r²SCAN gives ordered Cd₀.₅Zn₀.₅Se in Cm (remark: without LO-TO splitting) an ω_max(Γ) of 211 1/cm.

PBEsol gives TaPd2 in Immm (-0.75% uniaxial strain along [001]) (remark: without LO-TO splitting) an ω_max(Γ) of 212 1/cm.

r²SCAN gives GeSi4 in I-4m2 (at 0.5 GPa) (remark: without LO-TO splitting) an ω_max(Γ) of 505 1/cm.

PBEsol predicts that TiZr₅ in C2/m (remark: without LO-TO splitting) has an ω_max(Γ) of 179 1/cm.

r²SCAN gives CaAu₂Si₂ in I4/mmm (remark: without LO-TO splitting) an ω_max(Γ) of 445 1/cm.

r²SCAN predicts that HP-Bi₂O₃ (under biaxial strain of +1.6% in the (10-10) plane, other dimensions fixed) (remark: without LO-TO splitting) has an ω_max(Γ) of 570 1/cm.

PET-OMat-S (machine-learned potential) predicts that L12 Pt₃In (remark: without LO-TO splitting) has an ω_max(Γ) of 175 1/cm.

PET-OMAD-S (machine-learned potential) predicts that NaSrAs in F-43m (remark: without LO-TO splitting) has an ω_max(Γ) of 157 1/cm.

Tersoff (force field) gives 4H-Ge in P6₃/mmc (under biaxial strain of +3.6% in the (11-20) plane, other dimensions fixed) (remark: without LO-TO splitting) an ω_max(Γ) of 310 1/cm. Experimentally, Ge (Fd-3m) has a highest zone-centre phonon of 300 cm⁻¹ (at room temperature, by Raman spectroscopy, on intrinsic Ge).

r²SCAN gives Mg₃Zn₃S₂Te₄ in P3m1 (using the Cd₃Zn₃S₂Te₄ cell parameters) (remark: without LO-TO splitting) an ω_max(Γ) of 362 1/cm.

r²SCAN gives LiFePb₂O₆ in R3 (remark: without LO-TO splitting) an ω_max(Γ) of 539 1/cm.

r2SCAN+D3(BJ) predicts that ordered Rb₀.₅Li₀.₅Cl in Cmcm (remark: without LO-TO splitting) has an ω_max(Γ) of 392 1/cm.

LDA predicts that CdTlF₆ in P-1 (remark: without LO-TO splitting) has an ω_max(Γ) of 453 1/cm.

MACE-MPA-0 (machine-learned potential) predicts that C54 RuAl₂ (uniaxial strain ε = -1.5% along [010]) (remark: without LO-TO splitting) has an ω_max(Γ) of 379 1/cm.

HSE06 predicts that PbCd₅Se₆ in R3 (remark: without LO-TO splitting) has an ω_max(Γ) of 188 1/cm.

r2SCAN+D3(BJ) predicts that CdI2-type SiS₂ (uniaxial strain ε = +1.5% along [11-20]) (remark: without LO-TO splitting) has an ω_max(Γ) of 572 1/cm. In the lab, unstrained SiS2 (bulk chain structure of edge-sharing tetrahedra, Ibam) shows a highest zone-centre phonon of 630 cm⁻¹ (Raman).

r²SCAN predicts that TiFe₂Cr in P4/mmm (remark: doubtful; without LO-TO splitting) has an ω_max(Γ) of 287 1/cm.

rVV10 gives TiSSe in Pmn2₁ (remark: without LO-TO splitting) an ω_max(Γ) of 344 1/cm.

PBEsol gives TlAlCl2F4 in C2/m (on the lattice of TlGaCl2F4) (remark: without LO-TO splitting) an ω_max(Γ) of 618 1/cm.

r²SCAN predicts that PdZnF₆ in R-3 (remark: without LO-TO splitting) has an ω_max(Γ) of 582 1/cm.

r²SCAN predicts that orthorhombic WB (remark: without LO-TO splitting) has an ω_max(Γ) of 671 1/cm.

SevenNet-0 (machine-learned potential) gives Zr₂TiCu in P4/mmm (under biaxial strain of +3% in the (100) plane, other dimensions fixed) (remark: without LO-TO splitting) an ω_max(Γ) of 145 1/cm.

r²SCAN gives Cs3Au2Br in Immm (remark: without LO-TO splitting) an ω_max(Γ) of 77 1/cm.

r²SCAN predicts that SrB₂PtO₆ in R-3 (under 6 GPa) (remark: without LO-TO splitting) has an ω_max(Γ) of 1309 1/cm.